First-principles data

compound  space group  system  method  result  expt.
SeZn  F-43m  in the ZnS lattice  DFT-PBEsol  mean nearest-neighbor separation 2.321 Å; ⟨d⟩ from the Se site to its 4 NNs 2.321 Å  -
WAlB  Cmcm  -  DFT-PBEsol  theoretical density 10.67 g/cm³; mean nearest-neighbor separation 2.160 Å; lattice parameter a 3.194 Å; unit-cell parameter b 13.92 Å; lattice parameter c 3.104 Å; ⟨d⟩ from the W site to its 6 NNs 2.357 Å  a = 3.202, b = 13.906, c = 3.102 Å (single crystal, 293 K, single-crystal diffraction, on the paper's own axes)
C2VZr  P4/mmm  -  DFT-PBEsol  Debye temperature from elastic constants 794.9 K  -
NiCl  Fm-3m  -  DFT-PBEsol  atomic volume 14 Å³ per atom  -